DFT results

HSE06@PBE predicts that the (1 0 0) monoclinic AlGaO3 surface (#12) (film 10.4 angstroms in thickness) has a calculated Eg (direct) of 4.158 eV. Measurements on AlGaO3 (alloy, R-3c) find a band gap of 6.45 eV (film, XPS energy-loss onset).

PBEsol predicts that Cd2STe (#156) (remark: doubtful) has a single-crystal elastic constant C44 of 11.39 GPa, a VRH Poisson's ratio of 0.378, a polycrystalline longitudinal elastic wave velocity vl of 3.451 km s⁻¹, a vt (polycrystal) of 1.528 km s⁻¹ and a ΘD (elastic) of 166.7 K.

MACE-MPA-0 (machine-learned potential) gives TaNb5N6 (#155) a single-crystal elastic constant C44 of 134.4 GPa and a VRH Poisson's ratio of 0.310.

optB86b-vdW predicts that the (1 0 0) alpha-cristobalite silica surface (film 5.1 angstroms in thickness) has an IP of 8.7 eV. Experiment gives SiO2 (amorphous) an ionisation energy of 9.4 eV.

PET-OMat-S (machine-learned potential) gives a two-dimensional crystal of WMoTe4 (#31) (1 monolayer) (remark: doubtful: it includes the strain energy of another functional's geometry) a formation energy from the elements of -0.2 eV atom⁻¹.

revPBE predicts that a two-dimensional crystal of Ge3S5Se (remark: doubtful) has a conduction band minimum below the vacuum level of 5.5 eV.

PBEsol gives MgCdTi2O6 (R3) a formation energy from the elements of -2.7 eV atom⁻¹.

PBEsol predicts that the (10-11) rhombohedral aluminum carbide surface (film 14.4 angstroms in thickness) has a calculated Eg (direct) of 1.453 eV.

PBEsol predicts that the (1 1 1) L12 Ni3Mn surface (film 8.1 angstroms in thickness) has a surface energy γ of 2.4 J/m^2.

PBE+D3(BJ) predicts that a neutral vacancy on the selenium sublattice (site 1 of 5) in Mg4CdSe5 (#8) (30-atom cell, μi = μi(pure element)) (remark: doubtful: it includes the strain energy of another functional's geometry) has an E_f of 3.5 eV.

r2SCAN gives neutral antisite cobalt on the antimony sublattice in TiCoSb (titanium cobalt antimonide) (#160) (biaxial ε∥ = -2%, (111) plane in the ordered lattice's basis, cell size 24 atoms) a highest spin moment of any atom of 2.218 μB.

MS2 gives HfFeGe (#189) a mean density of states in a window of roughly ±0.4 eV centred on EF of 0.581 states/eV per atom.

PBEsol gives Hg2SSe (#31) a volume of 27 Å³ per atom.

r²SCAN+rVV10 gives a two-dimensional crystal of BN (boron nitride) (#187) (5L) (remark: doubtful: two programs disagree under rev-vdW-DF2) a me* of 0.50 m_e.

r2SCAN predicts that Cs2MnH6 (#225) has a calculated E_gap of 3.5 eV.

PBE gives a neutral vacancy on the nitrogen sublattice in zinc-blende gallium nitride (32-atom supercell, Ga-rich conditions) an E_f of 2.6 eV.

PBEsol predicts that HfSiN2O (#8) (remark: doubtful: it includes the strain energy of another functional's geometry) has a formation energy from the elements of -1.8 eV atom⁻¹.

rSCAN predicts that Co3Cu3Sn2 (#25) has a mean density of states in a window of roughly ±0.4 eV centred on EF of 0.612 states/eV per atom, an electron spin polarization in an energy window around EF of -46.44 % and a highest spin moment of any atom of 1.489 μB.

PBE gives MgHf2O5 (Cmcm) a volume of 13 Å³ per atom.

optB88-vdW predicts that the (111) surface of Nb (Im-3m) (4.8 Å film) (remark: doubtful: it includes the strain energy of another functional's geometry) has a surface energy γ of 2.5 J/m^2. When Nb (Im-3m) is measured, the mean surface energy is 2.1 J/m² (high temperature, printed temperature unit doubtful).

PBE predicts that a neutral vacancy on the silicon sublattice (site 2 of 5) in SnSi5C6 (#156) (periodic cell with 36 atoms) (remark: doubtful: the moment doesn't fit the electron count, so bands are partly filled on this k-mesh) has a total spin magnetic moment of the cell of 1.681 μB and a highest spin moment of any atom of 0.285 μB.

AM05 predicts that a neutral H interstitial in SnGe3 (P3m1) (32-atom cell, Ge-rich) (remark: doubtful: it includes the strain energy of another functional's geometry) has an E_f of 0.9 eV.

PET-OMat-S (machine-learned potential) predicts that the (0001) D019 MgCd3 surface (film 12.6 angstroms in thickness) has a surface energy γ of 0.4 J/m^2.

PBE predicts that a neutral vacancy on the cobalt sublattice (4-fold site) in cubic cobalt(II,III) oxide (28-atom supercell, Co-rich conditions) has an E_f of 1.6 eV.

PBEsol predicts that AlGe10Si (P1) (close pair) has a calculated E_LUMO − E_HOMO of 0.000 eV.

HSE06 gives Cl substituting for S in FeIn2S4 (I41/amd) (1 in 16) a total spin magnetic moment of the cell of 15.16 μB and a highest spin moment of any atom of 3.330 μB.

LDA predicts that Hf2TeSe3 (#156) (remark: doubtful: it includes the strain energy of another functional's geometry) has an excess enthalpy over a mechanical mixture of P-3m1 HfSe2 and P-3m1 HfTe2 of 3.791 meV atom⁻¹.

PBEsol gives the (11-20) surface of TiMoC (P3m1) (7.5 Å film) a surface energy γ of 3.3 J/m^2.

PBEsol gives the (11-20) Ag2ClBr surface (#166) (film 3.9 angstroms in thickness) a conduction band minimum below the vacuum level of 4.4 eV.

r2SCAN predicts that the (11-20) surface of MgZnO2 (R3m) (6.5 Å film) has a ⟨dNN⟩ of 1.900 angstrom, a geometric slab thickness excluding atomic radii of 4.840 angstrom and a min. internuclear distance of 1.849 angstrom.

HSE06@PBE gives the (1 0 0) IrSbTe surface (#29) (film 6.4 angstroms in thickness) a calculated Eg (direct) of 0.922 eV.

HSE06@PBE gives a two-dimensional crystal of HfZrSe4 (#12) (1 monolayer) a calculated Eg (direct) of 1.252 eV.